DFT results

When MnAuZn6 (P4/mmm) (FM ordering) is calculated with MS0 (remark: doubtful: it includes the strain energy of another functional's geometry), the formation energy is -0.11 eV/atom.
We ran hybrid DFT (HSE06) on Hf3Cr2In3 (Immm) (FM ordering) and found that its density of states within about 0.4 eV of the Fermi level is 0.500 states/eV per atom, its spin polarisation near the Fermi level is -38.05 % and its largest spin moment on one atom is 3.043 μB.
We ran DFT-PBEsol on AgRuNi2C (P4/mmm) (at the lattice parameters of MgRuNi2C) (remark: doubtful) and found that its magnetic moment is 0.00 μB/atom.
We ran hybrid DFT (HSE06) on MgB2S4 (I4/m) and found that its electron effective mass is 0.63 m_e.
We ran hybrid DFT (HSE06) on Ga2NP (Pmn21) and found that its calculated band gap is 0.41 eV.
We ran SevenNet-0 (machine-learned potential) on Co2Ir2NiAg (Amm2) and found that its bulk modulus is 197 GPa.
We ran DFT-PBEsol on Pd5Ag2Sb (I4/mmm) and found that its volume is 15.7 Å³/atom.
We ran DFT-PBEsol on Ti2V2Cu3 (P3m1) and found that its formation energy is 0.01 eV/atom.
When Ta3NbCo8Ga4 (Pm-3m) (ferromagnetic (001) planes stacked antiferromagnetically) is calculated with DFT-PBEsol (remark: doubtful: the cells may differ in a second way, such as a distortion that only some of them made, so their differences needn't come from the stated change), the density of states within about 0.4 eV of the Fermi level is 0.713 states/eV per atom and the energy relative to the ferromagnetic start is 11.62 meV per Co atom.
We ran HSE06+D3 on WMo3Se8 (P-6m2) (-2% isotropic strain within the (0001) plane) and found that its calculated band gap is 1.47 eV.
As measured, unstrained SiO2 (P42/mnm) has an optical gap of 8.75 eV (single crystal, 290 K, optical absorption threshold). When β-tridymite SiO2 (P63/mmc) (+2.25% shear strain between [11-20] and [0001]) is calculated with hybrid DFT (HSE06), the calculated smallest direct gap is 7.181 eV, the energy relative to the unstrained cell is 1.315 meV/atom and the shear stress is 1.110 GPa.
When MgNi2O4 (Cmcm) is calculated with MS-PBEl, the density of states within about 0.4 eV of the Fermi level is 0.212 states/eV per atom, the spin polarisation near the Fermi level is 98.82 % and the largest spin moment on one atom is 0.933 μB.